Computed values

N12 predicts that HfNi2Si2 (space group I4/mmm) (in the TiNi2Si2 lattice) has a D(E) averaged from about 0.2 eV below to about 0.2 eV above E_F of 0.582 states/eV per atom.

optB88-vdW predicts that PtCo4Pd (space group P2/m) (in the MnCo4Pd lattice) has a D(E) averaged from about 0.2 eV below to about 0.2 eV above E_F of 0.893 states/eV per atom, a degree of spin polarisation around E_F of -59.47 % and a maximum spin magnetic moment on a single atom of 1.743 μ_B.

LDA predicts that HfZrAsP (space group P6_3mc) has a D(E) averaged from about 0.2 eV below to about 0.2 eV above E_F of 0.256 states/eV per atom.

PBEsol+SOC gives La2NiO2 (space group I4/mmm) (on the lattice of La2NiN2) a D(E) averaged from about 0.2 eV below to about 0.2 eV above E_F of 0.534 states/eV per atom.

r2SCAN gives VS (space group Pnma) a D(E) averaged from about 0.2 eV below to about 0.2 eV above E_F of 0.869 states/eV per atom.

MS-PBEl gives AlLaPt (space group P4/nmm) a D(E) averaged from about 0.2 eV below to about 0.2 eV above E_F of 0.584 states/eV per atom.

r²SCAN+rVV10 gives L10 FePt (space group P4/mmm) (+2% uniaxial deformation along [100]) a D(E) averaged from about 0.2 eV below to about 0.2 eV above E_F of 0.644 states/eV per atom, an average Fermi velocity of 5.083 10⁵ m/s, a degree of spin polarisation around E_F of -59.09 %, a maximum spin magnetic moment on a single atom of 3.266 μ_B, a strain energy E_s of 5.373 meV/atom and a σ (uniaxial, tension positive) of 5.630 GPa. When FePt (P4/mmm) is measured, the ordered moment is 2.8 μB (for Fe, by neutron diffraction, on a bulk sample).

optB88-vdW gives RuRhAl2 (space group Fm-3m) a D(E) averaged from about 0.2 eV below to about 0.2 eV above E_F of 0.292 states/eV per atom and an average Fermi velocity of 8.070 10⁵ m/s.

r²SCAN+SOC predicts that TaTiRu3 (space group Cmcm) has a D(E) averaged from about 0.2 eV below to about 0.2 eV above E_F of 0.411 states/eV per atom.

TASK gives MgRh3B (space group P6_3/mmc) a D(E) averaged from about 0.2 eV below to about 0.2 eV above E_F of 0.733 states/eV per atom.

PBEsol+SOC predicts that ScRhCu2 (space group P4/mmm) has a D(E) averaged from about 0.2 eV below to about 0.2 eV above E_F of 0.186 states/eV per atom.

HSE06 predicts that CaAgZn2 (space group R-3m) has a D(E) averaged from about 0.2 eV below to about 0.2 eV above E_F of 0.362 states/eV per atom and an average Fermi velocity of 9.897 10⁵ m/s.

TM gives HfZrInAl (space group P4mm) a D(E) averaged from about 0.2 eV below to about 0.2 eV above E_F of 0.725 states/eV per atom and an average Fermi velocity of 3.885 10⁵ m/s.

HSE06 predicts that ScPd5Si (space group P4/mmm) has a D(E) averaged from about 0.2 eV below to about 0.2 eV above E_F of 0.141 states/eV per atom.

HSE06 predicts that Y2Fe4Si3Ge (space group Amm2) (+2.4% biaxial strain parallel to (001)) has a D(E) averaged from about 0.2 eV below to about 0.2 eV above E_F of 0.351 states/eV per atom, a strain energy E_s of 18.14 meV/atom and a mean in-plane stress σ_∥ (positive = tensile) of 8.001 GPa.

r2SCAN predicts that Ba2CuN2 (space group I4/mmm) has a D(E) averaged from about 0.2 eV below to about 0.2 eV above E_F of 0.731 states/eV per atom, a Drude ħω_p (rms average over x, y and z) of 2.786 eV, an ω_p (basal plane) of 3.407 eV, an orientation-averaged ρλ product of 18.60 10⁻¹⁶ Ω m² and a ρ_0λ within the basal plane of 12.43 10⁻¹⁶ Ω m².

PBEsol gives MnCo3Ga4 (space group P4/mmm) a D(E) averaged from about 0.2 eV below to about 0.2 eV above E_F of 0.435 states/eV per atom, a degree of spin polarisation around E_F of 0.34 %, a shear modulus (VRH average) of 79.64 GPa, a VRH-averaged elastic modulus E of 208.0 GPa, an elastic stiffness coefficient c11 of 284.8 GPa and an elastic stiffness coefficient c12 of 115.2 GPa.

HSE06 gives ZrRuAl2 (space group Cmcm) a D(E) averaged from about 0.2 eV below to about 0.2 eV above E_F of 0.604 states/eV per atom.

BLYP gives Zr2PtAl3 (space group P3m1) (in the Ti2PtAl3 lattice) a D(E) averaged from about 0.2 eV below to about 0.2 eV above E_F of 0.813 states/eV per atom.

WC predicts that Nb5Pt3 (space group Cmmm) has a D(E) averaged from about 0.2 eV below to about 0.2 eV above E_F of 0.753 states/eV per atom.

PBEsol gives BaNiRhP2 (space group I-4m2) a D(E) averaged from about 0.2 eV below to about 0.2 eV above E_F of 0.850 states/eV per atom.

PBEsol predicts that CaF2-type CoSi2 (+1% biaxial strain parallel to (001)) has a D(E) averaged from about 0.2 eV below to about 0.2 eV above E_F of 0.347 states/eV per atom, an average Fermi velocity of 7.388 10⁵ m/s, a Drude ħω_p (rms average over x, y and z) of 6.404 eV, an ω_p (basal plane) of 6.461 eV, a Drude plasma energy ħω_p along the c axis of 6.288 eV and an orientation-averaged ρλ product of 9.265 10⁻¹⁶ Ω m². In the lab, unstrained CoSi2 (Fm-3m) shows a plasma energy of 5.8 eV (optical).

PBEsol gives MgYAuGa (space group F-43m) (uniaxial strain ∥ [110]: +2%, transverse dimensions constant) (remark: doubtful) a D(E) averaged from about 0.2 eV below to about 0.2 eV above E_F of 0.343 states/eV per atom.

r²SCAN+SOC predicts that Sr2IrCuC (space group P4/mmm) has a D(E) averaged from about 0.2 eV below to about 0.2 eV above E_F of 0.336 states/eV per atom.